Calculated properties

formula & space group & system & method & remark & highest Γ-point phonon frequency [cm^-1] & expt. \\
\hline
YNiB2 & Amm2 & +2.25% uniaxial strain along [100], other dimensions held & CHGNet 0.3.0 (machine-learned potential) & without LO-TO splitting & 877 & - \\
HgSe & R3m & - & DFT (PBEsol) & without LO-TO splitting & 176 & HgSe (F-43m): highest zone-centre phonon 133 cm⁻¹ (90 K, Raman scattering) \\
SrSiF6 & Fm-3m & - & DFT (r2SCAN) & without LO-TO splitting & 715 & - \\
NiSn$_{4}$ & I4/mmm, No. 139 & (001)-plane biaxial strain: +2.4%, cell clamped out of plane & hybrid DFT (HSE06) & without LO-TO splitting & 154 & - \\
Pt2AuCu & P4/mmm & on the lattice of Ni2AuCu & EAM (force field) & without LO-TO splitting & 240 & - \\
ZnGa2S2Te2 & C2 & - & r2SCAN+D3(BJ)-ATM & without LO-TO splitting & 327 & - \\
WRh$_{3}$ & Pm-3m, No. 221 & - & DFT (PBEsol) & without LO-TO splitting & 219 & - \\
Zn2LaCu & F-43m & - & DFT (PBEsol) & without LO-TO splitting & 173 & - \\
W2AlGaS8 & Cm & +6.75% shear strain between [010] and [100] & PET-OMat-S (machine-learned potential) & without LO-TO splitting & 440 & - \\
Al$_{4}$NAs$_{3}$ & Amm2, No. 38 & - & SevenNet-0 (machine-learned potential) & without LO-TO splitting & 469 & - \\
In$_{2}$P$_{2}$S$_{2}$Te$_{5}$Se & P1, No. 1 & uniaxial [010] strain of +0.5% & DFT (PBEsol) & without LO-TO splitting & 505 & - \\
Al$_{2}$BiSbO$_{8}$ & Immm, No. 71 & - & DFT (r2SCAN) & without LO-TO splitting & 772 & - \\
NbMo4Si & Amm2 & - & DFT (PBEsol) & without LO-TO splitting & 308 & - \\
Ta$_{3}$Sn & Cmcm, No. 63 & - & PET-OMat-S (machine-learned potential) & without LO-TO splitting & 196 & - \\
La$_{4}$Ag$_{3}$Zn & P4/mmm, No. 123 & at a pressure of 2 GPa & DFT (PBEsol) & without LO-TO splitting & 126 & - \\
AgAuSe$_{2}$ & C2/m, No. 12 & - & vdW-DF & doubtful: it relaxed to a cell whose proportions differ from the given one's by over 8%; without LO-TO splitting & 199 & - \\
Cd$_{7}$S$_{4}$TeSe$_{2}$ & Cm, No. 8 & - & DFT (r2SCAN) & without LO-TO splitting & 286 & - \\
TiZnIn$_{2}$ & P4/mmm, No. 123 & - & hybrid DFT (HSE06) & doubtful: differences from other cells or methods may come from unequal k-meshes, smearings or other settings; without LO-TO splitting & 239 & - \\
ordered CdS$_{0.75}$Te$_{0.25}$ & Cm, No. 8 & uniaxial [100] strain of -1.5% & PET-OMAD-S (machine-learned potential) & without LO-TO splitting & 281 & - \\
B3AlAsSb3 & R3m & - & DFT (r2SCAN) & without LO-TO splitting & 594 & - \\
CrB-type NbB & - & (001) biaxial strain, ε = -1.6% & DFT (PBEsol) & without LO-TO splitting & 595 & - \\
SrMgBeN$_{2}$ & I4mm, No. 107 & - & MACE-MPA-0 (machine-learned potential) & without LO-TO splitting & 1283 & - \\
WMo$_{3}$Se$_{4}$Te$_{4}$ & P3m1, No. 156 & [1-100]–[11-20] shear strain: +3.38% & rVV10 & without LO-TO splitting & 317 & - \\
Co$_{2}$NbSi$_{3}$ & P-4m2, No. 115 & - & DFT (r2SCAN) & without LO-TO splitting & 385 & - \\
Ag$_{5}$Au & Pmmm, No. 47 & - & DFT (PBEsol) & without LO-TO splitting & 173 & - \\
HfTi4Se10 & P-3m1 & - & r2SCAN+rVV10 & without LO-TO splitting & 308 & - \\
RbCuS & P63/mmc & - & HSE03 & without LO-TO splitting & 222 & - \\
Mg$_{2}$C$_{3}$ & C2/m, No. 12 & - & DFT-LDA & without LO-TO splitting & 1753 & - \\
ZnInAlSeTe$_{3}$ & P1, No. 1 & - & vdW-DF2 & without LO-TO splitting & 296 & - \\
PdPtNi$_{2}$GeSi & P4mm, No. 99 & - & SG4 & without LO-TO splitting & 420 & - \\
Ca$_{2}$CdBi$_{2}$ & Cmc2$_{1}$, No. 36 & in the Sr$_{2}$CdBi$_{2}$ lattice & PET-OMat-S (machine-learned potential) & without LO-TO splitting & 164 & - \\
Li$_{2}$MgPbSe$_{3}$S & P1, No. 1 & - & PET-OMAD-S (machine-learned potential) & without LO-TO splitting & 378 & - \\